Simulation summary

With HSE06, we obtain for c-BN a calculated Eg of 5.80 eV. Experimentally, it has a band gap of 6.4 eV (zincblende, 300 K). Calculations on γ-MoC with PBEsol yield a calculated Eg of 0.00 eV. As measured, MoC (NaCl type, Fm-3m) has a band gap of 0 eV (a metal, no gap). Calculations on a sheet of GeSe (-1.6% uniaxial strain in its plane, at right angles to a shortest lattice vector) with HSE06@PBE yield a calculated Eg of 2.88 eV. Calculations on tetragonal Ru2Si3 (P-4c2) with HSE06 yield a calculated Eg of 0.93 eV. As measured, it has a band gap of 0.44 eV (tetragonal (high-temperature), high-temperature phase, from resistivity, resistivity vs temperature). Calculations on CrCoNi2B4 (Pm, #6) (ε_biax = +1.5% in the (001) plane, all other strains zero) with PBE yield a calculated Eg of 0.00 eV. Calculations on CsY2CAs (P4mm, #99) with PBE yield a calculated Eg of 0.43 eV. Calculations on YAgTe2 (P-42_1m, #113) with PBE0@PBE (remark: doubtful: the k-points may have missed a band edge, or a crossing of bands) yield a calculated Eg of 2.32 eV. With revTPSS, we obtain for Sr2HfZrO6 (Pmna) a calculated Eg of 3.76 eV. Calculations on LiBSiO4 (I-4) with PBE0@PBE yield a calculated Eg of 9.26 eV. With r2SCAN+D3(BJ), we obtain for BiSb3SeTe5 (Cm, #8) (remark: doubtful: the gap is so narrow that the bands may be crossed or inverted) a calculated Eg of 0.10 eV. With HSE06@PBE, we obtain for β-Li3N (P6_3/mmc, #194) (+0.75% (10-10) biaxial strain) a calculated Eg of 2.29 eV. In experiments on unstrained Li3N (P6/mmm), the band gap is 2.2 eV (300 K). Calculations on Ba3O2Se (P-3m1, #164) (in the Sr3O2Se lattice) with PBEsol yield a calculated Eg of 0.75 eV. With PBEsol+SOC, we obtain for WS3 (Pm-3m) a calculated Eg of 0.00 eV. With rVV10, we obtain for 2H-WS2 (P63/mmc) a calculated Eg of 0.95 eV. In experiments on it, the band gap is 1.35 eV (2H, bulk). Calculations on InGa2P2As (P3m1, #156) (at 6 GPa) with r2SCAN yield a calculated Eg of 0.95 eV. With PBE, we obtain for orthorhombic tridymite (SiO2) (C222_1, #20) a calculated Eg of 5.60 eV. Experiment gives SiO2 (phase not stated) a band gap of 9.0 eV (300 K). With LDA, we obtain for MoReP2Cl2 (P-6m2, #187) (at 2 GPa) a calculated Eg of 0.00 eV. Calculations on Ta2O5 (Pbam, #55) with WC yield a calculated Eg of 2.94 eV. When Ta2O5 (phase not stated) is measured, the band gap is 3.9 eV. With GW (G₀W₀@PBE), we obtain for LaYO3 (P3m1, #156) ([11-20] axis strained uniaxially by +1%) a calculated Eg of 5.50 eV. With PBE, we obtain for NiAs-type CrSb ([11-20] axis strained uniaxially by +1%) a calculated Eg of 0.00 eV. In the lab, unstrained CrSb (P63/mmc) shows a band gap of 0 eV (metallic, no gap). With r2SCAN, we obtain for BaLiAgGeSe4 (I-4, #82) ([001] axis strained uniaxially by +2%) a calculated Eg of 1.23 eV. Calculations on AgCu3O2 (Cmce, #64) with LDA yield a calculated Eg of 0.54 eV. Calculations on NbTiSe3Te (P3m1) (-1.5% biaxial strain in the (0001) plane) with r2SCAN yield a calculated Eg of 0.00 eV. Calculations on NaMoSO (R3m, #160) (+1% (0001) biaxial strain) with r2SCAN yield a calculated Eg of 0.00 eV.